DFT results

crystal, symmetry, system, method, theoretical energy gap [eV], experimental value
SrMg2As2, P-3m1, -, HSE06@PBE, 1.97, -
ordered ZnS0.5Te0.5, P-4m2, +1.2% biaxial strain in the (001) plane, HSE06@PBE, 1.85, unstrained ZnS0.5Te0.5 (alloy): band gap 2.36 eV
AuInSb, P4/nmm, -, r2SCAN meta-GGA, 0.00, -
hexagonal delafossite CuO2Y, -, -, GLLB-SC, 4.91, CuO2Y (phase not stated): optical gap 3.5 eV
β-cristobalite O2Si, I-42d, -, GW (G0W0 from PBEsol), 9.00, O2Si (amorphous): band gap 9.3 eV (photoconductivity)
zinc-blende AsB, -, "+3% biaxial strain in the (001) plane, other dimensions held", GW (G0W0 from PBE), 1.40, "unstrained AsB (zincblende, F-43m): band gap 1.83 eV (single crystal, UV-Vis transmission)"
ordered Si0.5Ge0.25Sn0.25, P-4m2, +2% biaxial strain in the (001) plane, r2SCAN meta-GGA, 0.24, -
SnTiY, P4/nmm, -, WC, 0.00, -